| Formula | Space group | Case | Functional | Remark | Highest Γ-point phonon frequency [cm⁻¹] | experiment |
|---|---|---|---|---|---|---|
| rutile nickel(II) fluoride | #136 | +1% biaxial strain in the (001) plane | CHGNet 0.3.0 (machine-learned potential) | without LO-TO splitting | 418 | - |
| ordered In0.75Ga0.25Se | #65 | - | r²SCAN | without LO-TO splitting | 147 | - |
| NbSe2 | - | sheet, +1.5% uniaxial strain in its plane, at right angles to a shortest lattice vector, other dimensions held | GFN1-xTB (tight binding) | without LO-TO splitting | 260 | - |
| Ga2BP3 | #156 | - | GGA-PBEsol | without LO-TO splitting | 718 | - |
| SnF2 (tin(II) fluoride) | #225 | on the lattice of PbF2 | LDA | without LO-TO splitting | 217 | - |
| InB3N3P | #25 | - | PBE+D3(BJ) | without LO-TO splitting | 1453 | - |
| 2H-WSe2 | P63/mmc | at 6 GPa | optB88-vdW | without LO-TO splitting | 307 | WSe2 (P63/mmc) at ambient pressure: highest zone-centre phonon = 310 cm⁻¹ (resonant Raman scattering) |
| AuNiGe2 | #31 | - | PET-OMat-S (machine-learned potential) | without LO-TO splitting | 246 | - |
| ordered Ge0.2Si0.8C | #160 | - | PET-OMat-S (machine-learned potential) | without LO-TO splitting | 904 | - |
| Co2RuSi6 | #71 | - | PET-OMat-S (machine-learned potential) | without LO-TO splitting | 358 | - |
| wurtzite GaAs | P63mc | +1.2% biaxial strain in the (0001) plane | LDA | without LO-TO splitting | 267 | GaAs (P63mc): highest zone-centre phonon = 267 cm⁻¹ (nanostructure, Raman scattering at room temperature) |
| Co3Fe | Pm-3m | - | EAM (force field) | without LO-TO splitting | 309 | - |